DFT results

| formula | symmetry | theory | theoretical E_gap [eV] | measured |
|---|---|---|---|---|
| hexagonal KScMo3O8 | P63mc, no. 186 | r2SCAN+U | 1.4 | - |
| HfMo2O8 | P-31c | HSE06 | 4.7 | - |
| orthorhombic Cs3AuSi4 | Pmmn, no. 59 | HSE06 | 1.3 | - |
| PdO2 | P-3m1 | DD-r2SCANH with spin-orbit coupling | 2.2 | - |
| tetragonal In4Bi3Sb | P4mm, no. 99 | r2SCAN+rVV10 | 0.0 | - |
| 4H-stannic selenide | - | r2SCAN+rVV10 | 0.7 | SnSe2 (P-3m1): band gap = 1.31 eV (indirect absorption edge at 5-300 K) |
| orthorhombic KCdInAs2 | Pnma, no. 62 | HSE06+D3 | 0.4 | - |
| monoclinic ordered InSe0.25S0.75 | Pm, no. 6 | HSE06 | 1.7 | - |
| tetragonal LaEuSbTe | P4/mmm, no. 123 | r2SCANh | 0.2 | - |
| α-trigermanium tetranitride | - | HSE06 | 3.8 | - |
| LiTaSF4 | P4/nmm | r2SCANh | 4.9 | - |
| rhombohedral Ag3Au3Nb2Te8 | R3m, no. 160 | HSE06 | 1.6 | - |
| trigonal Mg3GeTe | P3m1, no. 156 | HSE06 | 0.9 | - |
| tetragonal LaTcO5 | P4/nmm, no. 129 | HSE06 | 3.1 | - |
| Ba2CuO3 | C2/m | r2SCAN+U | 0.7 | - |
| orthorhombic SO2 (sulfurous anhydride) | Aea2, no. 41 | HSE06+D3 | 4.3 | - |